Calculated properties

HISS predicts that a (010)-oriented ordered Sc0.6Ga0.4N surface (No. 71) (slab thickness = 8.9 Å) has a theoretical minimum direct band gap of 2.607 eV.
DFT-PBEsol predicts that a film, in (100) orientation, of K2PdS2 (ca. 9 Å thick, outermost potassium exchanged for rubidium) has an average DOS within approximately ±0.2 eV of the Fermi level of 0.176 states/eV per atom.
hybrid DFT (HSE06) gives a (101)-oriented Ni5Ru4V4 surface (No. 87) (slab thickness = 10.4 Å) an average DOS within approximately ±0.2 eV of the Fermi level of 0.511 states/eV per atom.
HISS gives a nickel atom occupying a chromium lattice site (site 1 of 2) in ordered CrHf0.5Zr0.5N2 (No. 160) (site fraction 1/8) a cell spin magnetic moment of 20.87 Bohr magnetons and a highest spin moment of any atom of 2.638 Bohr magnetons.
DFT-PBEsol gives Se3Ti2 (No. 11) a mean atomic volume of 19.4 Å^3/atom.
hybrid DFT (HSE06) predicts that Al3B2N5 (No. 160) has a theoretical largest gap near EF of 4.313 eV and a theoretical energy gap between occupied and unoccupied states of 4.313 eV.
GAM predicts that a (101)-oriented α-cuprous aluminum tetrabromide surface (No. 112) (slab thickness = 15.0 Å) has a theoretical minimum direct band gap of 2.583 eV. When bulk CuAlBr4 (P-42c) is measured, the optical gap is 4.39 eV (powder, diffuse reflectance onset).
DFT (LDA) gives a zirconium atom occupying a vanadium lattice site in vanadium disilicide (VSi2) (No. 153) (site fraction 1/9) an average DOS within approximately ±0.4 eV of the Fermi level of 0.431 states/eV per atom.
DFT (r2SCAN) predicts that a tantalum atom occupying a vanadium lattice site (site 2 of 3) in GaMn6V5 (No. 12) (site fraction 1/10) (remark: doubtful) has an average DOS within approximately ±0.4 eV of the Fermi level of 0.560 states/eV per atom, a spin polarisation near the Fermi level of 4.69 %, a cell spin magnetic moment of 9.52 Bohr magnetons and a highest spin moment of any atom of 2.886 Bohr magnetons.
DFT (r2SCAN) predicts that Ag substituting for Cu in Cu2CdGeSe2Te2 (Fmm2) (12.5% Ag) has an average DOS within approximately ±0.4 eV of the Fermi level of 0.108 states/eV per atom.
DFT-PBEsol gives a neutral aluminum antisite on the arsenic site (next to 1 Al and 3 In) in Al2As6GaIn3 (No. 8) (36-atom supercell) (remark: doubtful) a cell spin magnetic moment of 0.332 Bohr magnetons and a highest spin moment of any atom of 0.050 Bohr magnetons.
DFT-PBEsol predicts that K2MnCl4Br2 (I4/mmm) (remark: doubtful) has a directional harmonic mean hole mass ⟨1/mh*⟩⁻¹ of 1.175 m0.
DFT-PBEsol gives a neutral magnesium vacancy defect in ordered Mg0.5Zn0.5Sc (No. 123) (32-site supercell, all Δμ = 0 relative to the elemental phases) a formation energy E_f of 1.74 eV.
DFT-PBEsol predicts that Al3Ga2PtSc3 (No. 189) has a single-crystal elastic constant C33 of 201.1 GPa, a single-crystal elastic constant C44 of 97.99 GPa, a Poisson's ratio νH in the Hill approximation of 0.208, a longitudinal wave speed cL in a polycrystal of 6.079 km s⁻¹, a transverse elastic wave velocity in the polycrystal of 3.693 km s⁻¹ and a Debye temperature from elastic wave velocities of 469.3 K.
SevenNet-l3i5 (machine-learned potential) gives BaSrLa2F10 (I4/mmm) a mean atomic volume of 15.5 Å^3/atom.
hybrid DFT (HSE06) gives a nitrogen atom occupying an oxygen lattice site (site 3 of 3) in a sheet of NpO5Se (10% N substitution) (remark: doubtful) a theoretical largest gap near EF of 3.017 eV.
DFT (LDA) gives a (11-20)-oriented Cl6MnSnTl2 surface (No. 148) (slab thickness = 11.1 Å) (remark: not the ground state; doubtful: it includes the strain energy of another functional's geometry) a surface formation energy of 0.21 J/m^2.
DFT (r2SCAN) predicts that GeSi9Sn4 (No. 8) has a lattice parameter a of 7.038 Å, a b-axis length of 4.063 Å and a unit-cell parameter c of 23.70 Å.
DFT-PBEsol predicts that a (110)-oriented Ba2Nb2O7 surface (No. 12) (slab thickness = 6.2 Å) has a surface formation energy of 0.46 J/m^2.
DFT-PBEsol gives a (10-11)-oriented Ir4Ru surface (No. 166) (slab thickness = 9.3 Å) an average DOS within approximately ±0.2 eV of the Fermi level of 1.162 states/eV per atom.
hybrid DFT (HSE06) gives Ca substituting for V in Zn3V2O8 (Cmce) (1 in 4) a theoretical energy gap between occupied and unoccupied states of 0.752 eV.
DFT (r2SCAN) predicts that Cl substituting for P (site 1 of 3) in α-Zn3P2 (P42/nmc) (1 in 16) has a lattice parameter a of 8.096 Å, a unit-cell parameter c of 11.31 Å, an average distance from the dopant site to its 4 nearest neighbors of 2.618 Å and a relative change in mean atomic volume of 1.371 %.
DFT (r2SCAN) predicts that an antimony atom occupying a selenium lattice site (site 1 of 8) in a sheet of ordered Hf0.6Ti0.4Se1.6Te0.4 (site fraction 1/16) has a lattice parameter a of 3.727 Å, a b-axis length of 16.29 Å, a geometric thickness (center to center of the outermost atoms) of 3.700 Å, an average distance from the dopant site to its 3 nearest neighbors of 2.791 Å and a change in the in-plane area per atom of -0.174 %.
PBEsol+DMFT gives the (100) surface plane of zircon-type holmium chromate(V) (slab thickness = 10.7 Å) (remark: 4f levels left out) a theoretical Eg of 0.00 eV.